According to r2SCAN, the (116) facet of CoNiScSi3 [No. 139] (non-spin-polarized) has a surface energy per unit area of 1.90 J/m2.

At the r2SCAN level, Zr4RhSi [I422] (spin-orbit: if heavy) shows an e-ph-limited resistivity at room temperature, minimised over current direction of 42.72 uOhm cm, a resistivity anisotropy ρ_max/ρ_min of 5.22, a Ziman resistivity ρe-ph at T = 77 K (r²SCAN plus SOC correction, if any) of 16.24 uOhm cm, a relative increase in electron-phonon resistivity with temperature at room temperature in r²SCAN (spin-orbit correction included, if any) of 0.355 % per K, an electron transport relaxation time τtr at room temperature (Drude model, r2SCAN, incl. any SOC correction) of 7.5 fs and an ωp (r2SCAN + SOC correction, if any) of 2.65 eV.

According to r2SCAN, Hg3Mg2Pd7 [No. 139] has a magnetization M of 0.00 μB per atom.

At the r2SCAN level, yttrium pyrogermanate [No. 14] shows a volume per atom of 14.0 Å^3/atom. As measured, Y2Ge2O7 (P43212) has a volume of 13.01 Å³/atom (295 K, diffraction).

According to r2SCAN, Sc4Ni2In5 [P2/m] has an electrical resistivity due to phonon scattering at room temperature in the direction of highest conductivity, calculated with r²SCAN of 18.65 uOhm cm.

According to r2SCAN+rVV10, GeInTe3 [No. 148] (temperature: 300, grain: 20) has a c-axis lattice thermal conductivity at room temperature from the Boltzmann transport equation with r2SCAN of 0.72 W/(m K). In the lab, it shows a thermal conductivity of 0.78 W/(m K) (polycrystal, 295 K, laser flash with Dulong-Petit heat capacity).

According to r2SCANh, CuIn3P2Te2 [No. 115] has a calculated Eg^dir of 0.82 eV, a calculated band gap with SOC of 0.68 eV, a ρ of 5.42 g cm⁻³ and a formation energy with respect to competing phases of 13 meV/atom.

According to r2SCAN, Ba2GeS4 [No. 62] has a calculated energy gap of 2.77 eV.